Computed values

Ca2AuBi [Fm-3m], -2.25% biaxial strain in the (001) plane
functional: PET-OMat-S (machine-learned potential)
remark: without LO-TO splitting
highest Γ-point phonon frequency: 178 1/cm

VPd [P4/mmm]
functional: GGA-PBEsol
remark: without LO-TO splitting
highest Γ-point phonon frequency: 240 1/cm

MoGeO2 [R-3m], -3% uniaxial strain along [11-20], other dimensions held
functional: r²SCAN
remark: without LO-TO splitting
highest Γ-point phonon frequency: 596 1/cm

orthorhombic V2O5 [Pmmn], +1.5% shear strain between [010] and [100]
functional: r²SCAN
remark: without LO-TO splitting
highest Γ-point phonon frequency: 1054 1/cm
observed: unstrained V2O5 (Pmmn): highest zone-centre phonon = 992 cm⁻¹ (Raman spectroscopy)